Simulation summary

Task: estimate the spline MEAM (force field) result for diamond cubic Si (Fd-3m).
Answer: volume 20.0 Å³ per atom
In experiments on it, the volume is 20.02 Å³/atom (300 K, diffraction).

Task: estimate the PBE0 result for rhombohedral Al2 Hf1 O6 Sr1 (R32) (under 12 GPa).
Answer: theoretical smallest direct gap 6.277 eV

Q: What does PET-OMat-S (machine-learned potential) give for tetragonal K1 Ni2 Se2 (I4/mmm) ((001) biaxial strain, ε = +1.6%)?
A: The volume is 20.6 Å³ per atom.
As measured, unstrained K1 Ni2 Se2 (I4/mmm) has a volume of 20.49 Å³/atom (300 K, diffraction).

Q: What does r2SCAN meta-GGA give for orthorhombic Ti3Sn (uniaxial strain ∥ [010]: -1%)?
A: The theoretical band gap is 0.00 eV.

Task: estimate the DFT (PBE) result for orthorhombic N2 O1 Ti2 (Cmc2_1).
Answer: shear modulus (Hill average) 29.41 GPa, Young's modulus (Hill average) 80.46 GPa, Poisson's ratio (Hill average) 0.368, longitudinal speed of sound in a polycrystal 7.111 km/s, transverse speed of sound in a polycrystal 3.253 km/s and elastic Debye temperature 427.0 K

Q: What does PET-MAD-S 1.6 (machine-learned potential) give for a sheet of In8 S1 Se3 Te4 (under an in-plane biaxial strain of +1.5%)?
A: The energy relative to the unstrained cell is 3.146 meV/atom and the mean in-plane stress, positive in tension is 0.871 N/m.

Task: estimate the PBE+U result for orthorhombic Ca4 Mn6 Mo1 O16 (Fmm2).
Answer: volume 16.0 Å³ per atom

Task: estimate the PET-OMat-S (machine-learned potential) result for monoclinic Ni3 Si1 Sn3 (Cm).
Answer: lowest optical phonon at the zone centre (negative if imaginary) 79.89 cm⁻¹

Q: What does DFT (PBE) give for monoclinic Si8 Ti3 W4 Zr1 (Pm)?
A: The shortest distance from Si to its first shell of neighbours is 2.486 Å and the longest distance from Si to its first shell of neighbours is 3.043 Å.

Task: estimate the WC result for NiCu2Al (F-43m) (at 3 GPa).
Answer: density of states within about 0.2 eV of the Fermi level 0.392 states/eV per atom and mean Fermi velocity 8.200 10⁵ m/s

Task: estimate the WC result for hexagonal Ga1 Hg2 (P-62m) (keeping the Ag2Ga lattice).
Answer: density of states within about 0.2 eV of the Fermi level 0.331 states/eV per atom

Task: estimate the PBE+D3(BJ) result for rhombohedral Sb4 Se1 Te5 (R-3m).
Answer: volume 30.5 Å³ per atom

Task: estimate the DFT (PBEsol) result for monoclinic Al1 Ga6 In1 N8 (Cm).
Answer: hole mass (harmonic mean over directions) 0.530 m_e

Task: estimate the DFT (PBE) result for cubic PbZrO3.
Answer: theoretical smallest direct gap 2.437 eV

Q: What does DFT-LDA give for a sheet of Bi1 In1 Sn1 Te4 (under an in-plane biaxial strain of +1.5%)?
A: The hole mass (harmonic mean over directions) is 0.219 m_e, the energy relative to the unstrained cell is 3.363 meV/atom and the mean in-plane stress, positive in tension is 1.491 N/m.

Task: estimate the r2SCAN+rVV10 result for cubic C1 Li1 Ni3 (Pm-3m).
Answer: net moment 0.18 μB per atom